DFT results

Measurements on unstrained O5Ta2 (Pmmm) find a volume of 12.73 Å³/atom (diffraction). At the MACE-MPA-0+D3(BJ) (machine-learned potential) level, B-O5Ta2 [C2/c, #15] (under biaxial strain of +1% in the (001) plane) shows a cell volume per atom of 12 Å³ per atom.